Calculated properties

We ran PBEsol on Li8SF6 in R-3 (remark: without LO-TO splitting) and found that its top zone-centre optical mode is 572 cm⁻¹.
We ran r²SCANh on Ba2SeSI2 in C2 and found that its mixing energy relative to BaSI and BaSeI in the C2/m structure is 8.838 meV/atom.
We ran GFN1-xTB (tight binding) on ordered AlP0.75Sb0.25 in Amm2 (uniaxially strained by -2.4% along [100]) and found that its cell volume per atom is 21.8 Å³/atom.
Experiment gives Na2WO4 (Fd-3m) a refractive index of 1.679 (powder, at 589 nm, grain immersion). When Na2WO4 in I-42m is calculated with r2SCAN, the frequency of the lowest Γ-point optical mode (negative values denote imaginary frequencies) is 118.3 cm⁻¹, the mean high-frequency relative permittivity is 2.218, the static refractive index n(0) averaged over directions is 1.489 and the birefringence Δn (n_e − n_o) is 0.020.